DFT results

Within DFT (r2SCAN), the copper mercury tin telluride Cu2HgSnTe4 (Aem2) is found to have an average volume per atom of 30.3 Å³ per atom.

the iron nickel boride Fe2NiB (I-4) (+4.5% uniaxial strain along [100]) was studied in DFT (r2SCAN) (remark: doubtful: the cells may differ in a second way, such as a distortion that only some of them made, so their differences needn't come from the stated change), where its c equals 4.225 Å, its ρ equals 7.781 g/cm^3, its average nearest-neighbor distance ⟨dNN⟩ equals 2.119 Å, its minimum distance from Ni to its nearest neighbors equals 2.066 Å, its maximum distance from Ni to its first-shell neighbors equals 2.742 Å and its average transverse strain equals -2.080 %.

Within DFT (r2SCAN), ordered Sn0.1Ge0.1Si0.8 (Imm2) (-1% uniaxial strain along [001]) is found to have a calculated band gap Eg of 0.38 eV.

Within DFT (PBEsol), the U-Ga compound UGa3 (Pm-3m) is found to have an electronic DOS in a window of about ±0.4 eV centered on the Fermi energy of 1.220 states/eV per atom and a maximum site-projected spin moment of 1.915 Bohr magnetons. In the lab, UGa3 (Pm-3m) shows an ordered moment of 0.74 μB (for U, neutron diffraction).